crystal & symmetry & experiment & functional & mean atomic volume [Å³/atom] \\
\hline
EuGe15SiTe31 & P1 & - & r²SCAN+rVV10 & 33.4 \\
SnGa6IO13F3 & Cm & - & optB86b-vdW & 10.8 \\
intermetallic CaGa4 & C2/m & - & r2SCAN & 19.8 \\
W2SiO6 & P2_1/c & - & r²SCAN+U & 11.4 \\
LiGaO2 & P-3m1 & LiGaO2 (Pna21): volume = 10.75 Å³/atom (diffraction) & r²SCAN+rVV10 & 9.5 \\
Cs3H8S3Se2Br & Cm & - & HSE06 & 28.9 \\
Sn2TlNaK2O6 & Cm & - & r2SCAN & 14.9 \\
tantalum tungsten nitride (Ta3W8N18) & Amm2 & - & r2SCAN & 10.8 \\
orthorhombic Mn2B & Fddd & Mn2B (I4/mcm): volume = 9.29 Å³/atom (diffraction) & r2SCAN & 9.2 \\
SnIn16Se8S15 & Cm & - & HSEsol & 29.9 \\
AlNb3Si2Sb3 & Pmmn & - & r²SCAN+rVV10 & 18.5 \\
Ga2MgGeP4 & I-4 & - & r²SCAN+rVV10 & 21.0 \\
intermetallic LiPr2Ni2 & Cmmm & - & r2SCAN & 23.1 \\
Ni2ZrSb & Pmma & - & r2SCAN & 16.4 \\
RbZn3GaS5 & C2/c & - & r2SCAN & 22.4 \\
TcZr3Ba24O31F & P4mm & - & r2SCAN & 20.8 \\
Rb2CuNbTe4 & C2 & - & r²SCAN+rVV10 & 36.0 \\
Al5Ir12Zr9Cs2Sb2 & P-4m2 & - & r2SCAN & 20.2 \\
rubidium calcium selenide (Rb2CaSe2) & Ibam & - & r²SCAN+rVV10 & 37.8 \\
gallium aluminum nitride (GaAl3N4) & Pmn2_1 & - & r2SCAN & 10.7 \\
Hf2CsOTe2 & P4/mmm & - & r²SCAN+rVV10 & 27.2 \\
FeCoAlGe & F-43m & - & r2SCAN & 11.5 \\
rubidium scandium oxide (Rb9Sc8O16) & Cmmm & - & r²SCAN+rVV10 & 19.9 \\
CuMoO4-III & P-1 & volume = 11.13 Å³/atom (diffraction) & r2SCAN & 11.1 \\
Ba2BiO6As & Cmc2_1 & - & r2SCAN & 18.9 \\
lithium silver lead chloride (Li6AgPb8Cl24) & C2 & - & HSEsol & 27.3 \\
intermetallic NaSrAg & Cmcm & - & r2SCAN & 34.4 \\
intermetallic LaNiZn & Pnma & - & r2SCAN & 19.4 \\
AcSmO2I2 & Pmma & - & r2SCAN & 27.9 \\
Sn2YLuBaSe & Pmmn & - & LDA & 27.5 \\
GeSi5C6 & P-4m2 & - & r²SCAN+rVV10 & 10.6 \\
intermetallic Ta26W3Bi & P4/mmm & - & r²SCAN+rVV10 & 17.9 \\